crystal; space group; case; method; remark; result; lab value
Sb2O2Se; Immm; -; hybrid DFT (HSE06); doubtful; calculated energy gap 0.24 eV; -
CsAu; Pm-3m; at 4 GPa; rSCAN; -; calculated energy gap 0.96 eV; CsAu (Pm-3m) at ambient pressure: band gap 2.5 eV
PbZn2O3; Immm; -; DFT (PBEsol); -; effective mass of electrons 0.93 m_e; -
NbAs2; C2/m; -1% biaxial strain in the (100) plane; SOGGA; -; V/N 17.2 Å³/atom; unstrained NbAs2 (C2/m): volume 18.01 Å³/atom (295 K, diffraction)
Ge3Si6C; R3m; +1% biaxial strain in the (0001) plane; DFT (r2SCAN); -; "unit cell dimension a 3.798 Å; c 46.06 Å; ρ 3.449 g/cm3; mean nearest-neighbour distance 2.250 Å; shortest Si–X distance (X in the first shell) 1.909 Å; longest Si bond length in the first coordination shell 2.391 Å"; -
TiSi3NbC5; P3m1; +1% uniaxial strain along [0001]; DFT (r2SCAN); -; mean strain normal to the load axis -0.216 %; -
Pb4Sn4SeTe7; R3m; at 6 GPa; mTASK; -; calculated minimum vertical band gap 0.562 eV; -
Ba2IrO4; I4/mmm; +2% biaxial strain in the (001) plane; DFT (PBEsol); -; "average DOS within approximately ±0.2 eV of the Fermi level 0.581 states/eV per atom; energy relative to the unstrained structure 10.27 meV per atom; mean in-plane stress (negative in compression) 5.439 GPa"; -
α-NbO2; I41/a; -0.5% biaxial strain in the (001) plane; hybrid DFT (HSE06); -; "calculated minimum vertical band gap 1.611 eV; energy relative to the unstrained structure 0.781 meV per atom; mean in-plane stress (negative in compression) -2.055 GPa"; -
C54 TiGe2; -; -0.5% biaxial strain in the (010) plane; PET-OMAD-S (machine-learned potential); -; "energy relative to the unstrained structure 0.817 meV per atom; mean in-plane stress (negative in compression) -1.713 GPa"; -
FeCoNi6; Cmcm; -0.5% biaxial strain in the (010) plane; DFT (r2SCAN); -; "average DOS within approximately ±0.4 eV of the Fermi level 0.853 states/eV per atom; degree of spin polarisation around EF -69.24 %; maximum local spin moment 3.185 Bohr magnetons; energy relative to the unstrained structure 0.461 meV per atom; mean in-plane stress (negative in compression) -1.469 GPa"; -
WAlO4; C2/m; +2.4% biaxial strain in the (001) plane, other dimensions held; DFT (PBEsol); -; calculated energy gap 1.02 eV; -
ScHfP; P4/nmm; -; hybrid DFT (HSE06); -; calculated energy gap 0.00 eV; -
VMnAl2; P4/mmm; -; DFT (r2SCAN); doubtful; "average Fermi velocity 3.814 10⁵ m/s; G_VRH 87.05 GPa; VRH Young's modulus 212.4 GPa; elastic stiffness c11 304.0 GPa; elastic stiffness c12 11.90 GPa; elastic stiffness c13 74.58 GPa"; -
SbIn3S4Te2; Cm; -; PET-MAD-S 1.6 (machine-learned potential); without LO-TO splitting; highest Γ-point phonon frequency 347 cm-1; -
Hf3FeIr2; P4/mmm; +1.2% biaxial strain in the (001) plane; DFT (r2SCAN); -; "degree of spin polarisation around EF 15.24 %; maximum local spin moment 1.718 Bohr magnetons; energy relative to the unstrained structure 4.892 meV per atom; mean in-plane stress (negative in compression) 3.225 GPa"; -